{"compound": "LaRuN₂", "space_group": "P4/mmm", "method": "phonons alone in PBEsol, at 300 K", "electron mean free path λ (300 K) [nm]": 5.2}
{"compound": "BaTaNbO₆", "space_group": "Pc", "method": "r2SCAN, of the electrons alone, at long wavelengths", "n": 2.164, "linear birefringence": 0.212}
{"compound": "Li₆SrCa₂O₆", "space_group": "R3̄", "method": "DFT (r2SCAN)", "formation energy [eV atom⁻¹]": -2.40}
{"compound": "AlGeSbTe", "space_group": "P3m1", "method": "DFT (r2SCAN)", "density [g/cc]": 4.53, "decomposition energy (negative if stable) [meV/atom]": 49, "E_coh [eV atom⁻¹]": 3.30}
{"compound": "CsGeIBr₂", "space_group": "P2₁2₁2₁", "method": "r2SCAN+rVV10", "net magnetic moment μ [Bohr magnetons per atom]": 0.00}
{"compound": "Na3ZrN2", "space_group": "P-3m1", "method": "DFT (r2SCAN)", "formation energy [eV atom⁻¹]": -0.69}
{"compound": "In₂(BF₄)F", "space_group": "P1̄", "method": "DFT (r2SCAN)", "net magnetic moment μ [Bohr magnetons per atom]": 0.00}
{"compound": "SrBi₂S₄", "space_group": "R3̄m", "method": "r2SCAN+rVV10", "low-frequency dielectric constant": 34.3}
{"compound": "Rb2(NO2)I", "space_group": "Cm", "method": "r2SCAN+rVV10", "average volume per atom [Å^3/atom]": 29.5}
{"compound": "Hg₂O₂·H₂O", "space_group": "P2₁", "system": "element: O", "method": "DFT (r2SCAN)", "average O 1s screening shift [eV]": 1.56}
{"compound": "baddeleyite-type NbON", "space_group": "P21/c", "method": "DD-r2SCANH with spin-orbit coupling", "calculated E_gap [eV]": 2.63, "experiment": "NbON (P21/c): band gap 2.1 eV (film)"}
{"compound": "Rb2K2I", "space_group": "P-3m1", "method": "r2SCAN+rVV10", "average volume per atom [Å^3/atom]": 69.1}
{"compound": "NaAlSiO₄", "space_group": "Pc", "method": "r2SCAN+rVV10", "net magnetic moment μ [Bohr magnetons per atom]": 0.00}
{"compound": "ZrO₂", "space_group": "Pbcn", "method": "hybrid DFT (HSE06)", "calculated minimum direct band gap [eV]": 5.96, "experiment": "ZrO2 (monoclinic, P21/c): smallest direct gap 5.3 eV (electron energy loss spectroscopy)"}
{"compound": "TaO(PO₄)", "space_group": "C2/c", "method": "DFT (PBEsol)", "density [g/cc]": 5.35}
{"compound": "Cs2CaHfO4", "space_group": "I-4", "method": "DFT (r2SCAN)", "density [g/cc]": 5.06, "decomposition energy (negative if stable) [meV/atom]": 74, "E_coh [eV atom⁻¹]": 5.40}
{"compound": "SrSiF6", "space_group": "R-3", "method": "hybrid DFT (HSE06)", "calculated minimum direct band gap [eV]": 10.10}
{"compound": "ThBi₂", "space_group": "P4/nmm", "method": "DFT (PBEsol)", "resistivity ρ at 300 K [μΩ cm]": 17.1}
{"compound": "Tl2CaZnF6", "space_group": "Fm-3m", "method": "hybrid DFT (HSE06)", "calculated minimum direct band gap [eV]": 5.52, "calculated band gap in the presence of spin-orbit coupling [eV]": 5.32, "density [g/cc]": 6.50, "decomposition energy (negative if stable) [meV/atom]": 10}
{"compound": "Zn₂SeS", "space_group": "Cmmm", "method": "hybrid DFT (HSE06)", "calculated E_gap [eV]": 2.89}
{"compound": "RhInSn", "space_group": "F4̄3m", "method": "PBEsol with the coupling to phonons", "Sommerfeld coefficient [mJ/(mol K²)]": 5.65}
{"compound": "MgZn₃O₄", "space_group": "Pm3̄m", "method": "DFT (r2SCAN)", "shear modulus [GPa]": 88, "elastic modulus [GPa]": 229}
{"compound": "Tl₂Cu₂TiS₄", "space_group": "P4₂/mcm", "method": "DFT (r2SCAN)", "density [g/cc]": 5.92, "decomposition energy (negative if stable) [meV/atom]": -45, "E_coh [eV atom⁻¹]": 4.00}
{"compound": "ScMgRh₄Pb₂", "space_group": "R3̄m", "method": "DFT (r2SCAN)", "formation energy [eV atom⁻¹]": -0.51}